Simulation summary

1. orthorhombic Bi2I4O13 [P2_12_12_1, no. 19]: r2SCAN+D4 lattice constant a 5.692 Å, lattice constant b 12.337 Å, lattice constant c 16.850 Å [measured: a = 5.683, b = 12.394, c = 16.849 Å (163 K, diffraction, on the paper's own axes)]